Calculated properties

Q: What does r2SCAN meta-GGA give for thortveitite (Sc2Si2O7) (C2/m)?
A: The κ_lat along the a axis at 300 K from the phonon Boltzmann equation in r2SCAN is 9.58 W m-1 K-1, the b-axis lattice thermal conductivity at 300 K from the Boltzmann transport equation with r2SCAN is 9.25 W m-1 K-1, the κ_L along c at 300 K (r2SCAN-BTE) is 10.27 W m-1 K-1, the phonon mean free path at which the normalized cumulative κ_L reaches 0.5 (BTE with r2SCAN, T = 300 K) is 42.0 nm, the isotope-pure κ_ph at T = 300 K, averaged over directions (BTE, r2SCAN) is 9.67 W m-1 K-1 and the relative weight of four-phonon processes in the scattering of heat-conducting phonons at 300 K (r2SCAN Boltzmann transport) is 15.3 %.
Measurements on it find a thermal conductivity of 9.3 W/(m K) (polycrystal, 295 K, steady-state thermoreflectance).

Task: estimate the r2SCAN meta-GGA result for tetragonal In2GeTe (I-42d).
Answer: κ_lat along the a axis at 300 K from the phonon Boltzmann equation in r2SCAN 5.72 W m-1 K-1, b-axis lattice thermal conductivity at 300 K from the Boltzmann transport equation with r2SCAN 5.72 W m-1 K-1, κ_L along c at 300 K (r2SCAN-BTE) 5.18 W m-1 K-1, phonon mean free path at which the normalized cumulative κ_L reaches 0.5 (BTE with r2SCAN, T = 300 K) 101.9 nm, isotope-pure κ_ph at T = 300 K, averaged over directions (BTE, r2SCAN) 5.61 W m-1 K-1 and relative weight of four-phonon processes in the scattering of heat-conducting phonons at 300 K (r2SCAN Boltzmann transport) 20.1 %

Q: What does r2SCAN meta-GGA give for monoclinic AlTaO4 (C2/m)?
A: The κ_lat along the a axis at 300 K from the phonon Boltzmann equation in r2SCAN is 15.04 W m-1 K-1, the b-axis lattice thermal conductivity at 300 K from the Boltzmann transport equation with r2SCAN is 23.00 W m-1 K-1, the κ_L along c at 300 K (r2SCAN-BTE) is 15.40 W m-1 K-1, the phonon mean free path at which the normalized cumulative κ_L reaches 0.5 (BTE with r2SCAN, T = 300 K) is 100.1 nm, the isotope-pure κ_ph at T = 300 K, averaged over directions (BTE, r2SCAN) is 17.86 W m-1 K-1 and the relative weight of four-phonon processes in the scattering of heat-conducting phonons at 300 K (r2SCAN Boltzmann transport) is 2.9 %.
Measurements on it find a thermal conductivity of 3.9 W/(m K) (polycrystal, 94.5% dense, 298 K, laser flash with DSC heat capacity).

Q: What does r2SCAN meta-GGA give for orthorhombic Mg2InAsN4 (Pmn21)?
A: The κ_lat along the a axis at 300 K from the phonon Boltzmann equation in r2SCAN is 40.11 W m-1 K-1, the b-axis lattice thermal conductivity at 300 K from the Boltzmann transport equation with r2SCAN is 30.67 W m-1 K-1, the κ_L along c at 300 K (r2SCAN-BTE) is 40.34 W m-1 K-1, the phonon mean free path at which the normalized cumulative κ_L reaches 0.5 (BTE with r2SCAN, T = 300 K) is 433.4 nm, the isotope-pure κ_ph at T = 300 K, averaged over directions (BTE, r2SCAN) is 37.60 W m-1 K-1 and the relative weight of four-phonon processes in the scattering of heat-conducting phonons at 300 K (r2SCAN Boltzmann transport) is 2.3 %.

Q: What does r2SCAN meta-GGA give for CuMg2GaS4 (I-42m)?
A: The κ_lat along the a axis at 300 K from the phonon Boltzmann equation in r2SCAN is 6.85 W m-1 K-1, the b-axis lattice thermal conductivity at 300 K from the Boltzmann transport equation with r2SCAN is 6.85 W m-1 K-1, the κ_L along c at 300 K (r2SCAN-BTE) is 5.88 W m-1 K-1, the phonon mean free path at which the normalized cumulative κ_L reaches 0.5 (BTE with r2SCAN, T = 300 K) is 109.5 nm, the isotope-pure κ_ph at T = 300 K, averaged over directions (BTE, r2SCAN) is 6.60 W m-1 K-1 and the relative weight of four-phonon processes in the scattering of heat-conducting phonons at 300 K (r2SCAN Boltzmann transport) is 13.2 %.

Q: What does r2SCAN meta-GGA give for trigonal SrGeTeO6 (P312)?
A: The κ_lat along the a axis at 300 K from the phonon Boltzmann equation in r2SCAN is 12.37 W m-1 K-1, the b-axis lattice thermal conductivity at 300 K from the Boltzmann transport equation with r2SCAN is 12.37 W m-1 K-1, the κ_L along c at 300 K (r2SCAN-BTE) is 5.71 W m-1 K-1, the phonon mean free path at which the normalized cumulative κ_L reaches 0.5 (BTE with r2SCAN, T = 300 K) is 34.8 nm, the isotope-pure κ_ph at T = 300 K, averaged over directions (BTE, r2SCAN) is 10.33 W m-1 K-1 and the relative weight of four-phonon processes in the scattering of heat-conducting phonons at 300 K (r2SCAN Boltzmann transport) is 4.6 %.

Task: estimate the r2SCAN+rVV10 result for monoclinic Cu2HgGeTe2Se2 (C2) (remark: without scattering by electrons).
Answer: κ_lat along the a axis at 300 K from the phonon Boltzmann equation in r2SCAN 1.70 W m-1 K-1, b-axis lattice thermal conductivity at 300 K from the Boltzmann transport equation with r2SCAN 1.82 W m-1 K-1, κ_L along c at 300 K (r2SCAN-BTE) 1.85 W m-1 K-1, isotope-pure κ_ph at T = 300 K, averaged over directions (BTE, r2SCAN) 1.74 W m-1 K-1 and lattice thermal conductivity along the most conductive direction at 300 K (BTE, r2SCAN) 1.89 W m-1 K-1

Task: estimate the r2SCAN meta-GGA result for orthorhombic RuSi2 (Cmce).
Answer: κ_lat along the a axis at 300 K from the phonon Boltzmann equation in r2SCAN 21.38 W m-1 K-1, b-axis lattice thermal conductivity at 300 K from the Boltzmann transport equation with r2SCAN 19.62 W m-1 K-1, κ_L along c at 300 K (r2SCAN-BTE) 18.79 W m-1 K-1, phonon mean free path at which the normalized cumulative κ_L reaches 0.5 (BTE with r2SCAN, T = 300 K) 65.1 nm, isotope-pure κ_ph at T = 300 K, averaged over directions (BTE, r2SCAN) 21.02 W m-1 K-1 and 4ph share of heat-carrying phonon scattering at T = 300 K in r2SCAN 1.69 %

Q: What does r2SCAN+rVV10 give for tetragonal Zn2SnSe4 (I-42m)?
A: The κ_lat along the a axis at 300 K from the phonon Boltzmann equation in r2SCAN is 4.90 W m-1 K-1, the b-axis lattice thermal conductivity at 300 K from the Boltzmann transport equation with r2SCAN is 4.90 W m-1 K-1, the κ_L along c at 300 K (r2SCAN-BTE) is 7.16 W m-1 K-1, the phonon mean free path at which the normalized cumulative κ_L reaches 0.5 (BTE with r2SCAN, T = 300 K) is 73.2 nm, the isotope-pure κ_ph at T = 300 K, averaged over directions (BTE, r2SCAN) is 5.81 W m-1 K-1 and the relative weight of four-phonon processes in the scattering of heat-conducting phonons at 300 K (r2SCAN Boltzmann transport) is 9.6 %.

Q: What does r2SCAN meta-GGA give for scheelite-type SrMoO4 (I41/a)?
A: The κ_lat along the a axis at 300 K from the phonon Boltzmann equation in r2SCAN is 3.89 W m-1 K-1, the b-axis lattice thermal conductivity at 300 K from the Boltzmann transport equation with r2SCAN is 3.89 W m-1 K-1, the κ_L along c at 300 K (r2SCAN-BTE) is 3.32 W m-1 K-1, the phonon mean free path at which the normalized cumulative κ_L reaches 0.5 (BTE with r2SCAN, T = 300 K) is 16.6 nm, the isotope-pure κ_ph at T = 300 K, averaged over directions (BTE, r2SCAN) is 3.75 W m-1 K-1 and the relative weight of four-phonon processes in the scattering of heat-conducting phonons at 300 K (r2SCAN Boltzmann transport) is 7.7 %.
Experiment gives it a thermal conductivity of 4.2 W/(m K) (in the basal plane, 300 K) and a thermal conductivity of 0.041 W/(cm K) (scheelite, single crystal, along c).

Q: What does r2SCAN+rVV10 give for monoclinic Na2Sr3P4 (P21/c)?
A: The κ_lat along the a axis at 300 K from the phonon Boltzmann equation in r2SCAN is 2.38 W m-1 K-1, the b-axis lattice thermal conductivity at 300 K from the Boltzmann transport equation with r2SCAN is 2.02 W m-1 K-1, the κ_L along c at 300 K (r2SCAN-BTE) is 2.24 W m-1 K-1, the phonon mean free path at which the normalized cumulative κ_L reaches 0.5 (BTE with r2SCAN, T = 300 K) is 46.0 nm, the isotope-pure κ_ph at T = 300 K, averaged over directions (BTE, r2SCAN) is 2.20 W m-1 K-1 and the relative weight of four-phonon processes in the scattering of heat-conducting phonons at 300 K (r2SCAN Boltzmann transport) is 6.2 %.

Task: estimate the r2SCAN+rVV10 result for wurtzite CdS (P63mc).
Answer: κ_lat along the a axis at 300 K from the phonon Boltzmann equation in r2SCAN 10.42 W m-1 K-1, b-axis lattice thermal conductivity at 300 K from the Boltzmann transport equation with r2SCAN 10.42 W m-1 K-1, κ_L along c at 300 K (r2SCAN-BTE) 11.28 W m-1 K-1, phonon mean free path at which the normalized cumulative κ_L reaches 0.5 (BTE with r2SCAN, T = 300 K) 89.6 nm, isotope-pure κ_ph at T = 300 K, averaged over directions (BTE, r2SCAN) 11.14 W m-1 K-1 and relative weight of four-phonon processes in the scattering of heat-conducting phonons at 300 K (r2SCAN Boltzmann transport) 38.4 %
In experiments on CdS (P63mc), the thermal conductivity is 14 W/(m K) (greenockite, in the basal plane) and the thermal conductivity is 0.2 W/(cm K) (wurtzite, along c).